* C14 YMg2 [No. 194]: PBEsol heat of formation -0.1 eV per atom [experiment: formation enthalpy -42.61 kJ/mol (calorimetry)]
* monoclinic Be3ZnO3Se [No. 6]: SevenNet-0 (machine-learned potential) frequency of the lowest Γ-point optical mode (negative values denote imaginary frequencies) 80.18 1/cm
* hexagonal zirconium(III) nitride (ZrN) [No. 194]: r²SCAN (remark: doubtful) average v_F 4.662 10⁵ m/s
* Hf2TiVO8 [Cm], -2.25% uniaxial strain along [001]: CHGNet 0.3.0+D3(BJ) (machine-learned potential) energy difference ΔE with respect to the unstrained lattice 2.751 meV per atom, uniaxial stress (+ tensile, − compressive) -2.934 GPa
* hexagonal TaMo2B6 [No. 191], [11-20]–[1-100] shear strain: +4.5%: PBEsol mean NN distance 1.945 Å, minimum distance from B to its nearest neighbors 1.732 Å, longest B bond length in the first coordination shell 1.801 Å
* yavapaiite-type BaSnP2O8, +2.4% strain applied along the [001] axis: PBEsol energy difference ΔE with respect to the unstrained lattice 2.645 meV per atom, uniaxial stress (+ tensile, − compressive) 2.500 GPa
* layered lithium cobalt dioxide, ε_biax = -1.5% in the (11-20) plane: HSEsol calculated band gap 4.0 eV
* tetragonal NaLaIrO4 [No. 107]: PBE average volume per atom 14 Å³ per atom
* rhombohedral Au2In3Bi [No. 160]: PBE DOS within ~0.2 eV of E_F 0.389 states/eV per atom
* Cs2PbGeI6 [P4/mmm], at 3 GPa: PBE dilatation ΔV/V -12.76 %
* orthorhombic perovskite rubidium niobate, -2.4% strain applied along the [001] axis: r²SCAN calculated E_g^dir 3.186 eV
* PbCaZrHfO6 [F-43m]: PBE0@PBE calculated band gap 5.2 eV
* rhombohedral NaAuBr2 [No. 166]: GW (G₀W₀@PBE) calculated band gap 2.0 eV
* tetragonal PbAlS2F [No. 123]: PBEsol stiffness matrix element C33 198.2 GPa, stiffness matrix element C44 53.27 GPa
* hexagonal Mn6IrNi [No. 187]: PBE DOS within ~0.2 eV of E_F 0.829 states/eV per atom
* Hf2Ti3N5 [R-3m], +1.6% uniaxial strain along [0001]: PBEsol DOS within ~0.2 eV of E_F 0.379 states/eV per atom, energy difference ΔE with respect to the unstrained lattice 3.047 meV per atom, uniaxial stress (+ tensile, − compressive) 5.996 GPa
* trigonal ordered Ge1.5Si0.5C [No. 156], pressure: 0.5 GPa: r2SCAN+rVV10 average volume per atom 15 Å³ per atom
* TaSi4C5 [R3m]: SevenNet-0 (machine-learned potential) average volume per atom 11 Å³ per atom
* Ba4CaO5 [I4/mmm]: SevenNet-0+D3(BJ) (machine-learned potential) heat of formation -2.7 eV per atom
* monoclinic Mg5Zn2O7 [No. 12]: PBE+D3(BJ) (remark: doubtful: the cell isn't fully relaxed) directional harmonic mean hole mass ⟨1/m_h*⟩⁻¹ 1.572 mₑ
* WC-type hafnium(III) nitride: revPBE (remark: doubtful: it includes the strain energy of another functional's geometry) heat of formation -1.4 eV per atom [experiment: HfN (cubic, Fm-3m): formation enthalpy -88.24 kcal/mol]
* trigonal Ge4SnC3 [No. 156]: GFN1-xTB (tight binding) DOS within ~0.2 eV of E_F 0.132 states/eV per atom
* trigonal Ge2V2Te5 [No. 164], ordered P-3m1 structure with 0% unlike-atom pairs: PBEsol net spin moment 0.6 μB per atom
* orthorhombic barium metatitanate, -1.5% strain applied along the [010] axis: PW91 calculated band gap 2.1 eV [experiment: unstrained BaTiO3 (perovskite, P4mm): band gap 3.22 eV]